Cs2InH4F in P4/mmm / PBEsol / extinction coefficient k at 193 nm: 0.806
Ni$_{2}$Mn$_{3}$Y in P6/mmm, no. 191 / PBEsol (remark: not the ground state) / N(E) within ~0.2 eV of E$_{F}$: 1.341 states/eV per atom / degree of spin polarisation around E$_{F}$: -8.50 % / largest on-site spin moment: 0.984 μB
MgZn2O3 in P-3m1, -0.8% biaxial strain in the (0001) plane / HSE06 / computed electronic band gap: 3.36 eV [experiment: MgZn2O3 (alloy, P63mc): band gap = 3.99 eV (film, optical transmission)]
NiSrH$_{6}$ in R$\bar{3}$m, no. 166 / rMS-RPBEl / volume per atom: 9.9 Å3/atom
AlFeOsTi in F$\bar{4}$3m, no. 216 / PBEsol / density: 10.18 g/cm3 / mean distance to the closest neighbouring atom: 2.572 angstrom / cell length a: 5.939 angstrom / average Os-site bond length (8 nearest neighbors): 2.572 angstrom
ZnCd$_{2}$Mg$_{3}$Se$_{6}$ in P3m1, no. 156 / HSE06 / computed electronic band gap: 2.12 eV
Li3VO4 in I4/mmm / PBEsol / bulk elastic modulus: 113 GPa
Sr2MgIn3 in Cm / r²SCAN+rVV10 / N(E) within ~0.2 eV of E$_{F}$: 0.366 states/eV per atom
Al$_{2}$CuRuCo in P4mm, no. 99, applied [001]–[100] shear of +3.6% / HSE06 / computed electronic band gap: 0.00 eV
SiTe in Cm, no. 8 / rVV10 / volume per atom: 31.1 Å3/atom
W3S2 in I4/mmm / optB88-vdW / volume per atom: 16.8 Å3/atom
AlCuSe$_{2}$ in R3m, no. 160 / r²SCAN / formation energy per atom: -0.66 eV per atom
Zn$_{5}$HgS$_{4}$Te$_{2}$ in R3, no. 146 / PET-OMat-S (machine-learned potential) / C$_{44}$: 19.53 GPa / polycrystalline Poisson's ratio ν (Hill average): 0.309 / polycrystalline P-wave velocity: 4.083 km s⁻¹ / polycrystalline shear wave velocity: 2.147 km s⁻¹ / Debye temperature derived from elastic moduli: 247.0 K
CoNi$_{3}$ in P6$_{3}$/mmc, no. 194 / LDA / N(E) within ~0.2 eV of E$_{F}$: 1.501 states/eV per atom / degree of spin polarisation around E$_{F}$: -78.41 % / largest on-site spin moment: 1.679 μB / spin-orbit-induced magnetic anisotropy energy (positive for an easy axis): 0.046 meV/atom / MCA energy density (+ easy axis, − easy plane): 0.734 MJ/m³ / orbital magnetic moment μ$_{L}$ of the most magnetic species: 0.060 μB [experiment: CoNi3 (alloy, Fm-3m): ordered moment = 1.9 μB (for Co, neutron diffuse scattering)]
MoCo5 in Cmmm / r²SCAN / formation energy per atom: 0.14 eV per atom
C$_{8}$H$_{12}$Cl$_{4}$N$_{4}$O$_{2}$V$_{2}$ in P$\bar{1}$, no. 2 / PBEsol+SOC / largest on-site spin moment: 0.923 μB / magnitude of the largest atomic orbital magnetic moment: 0.010 μB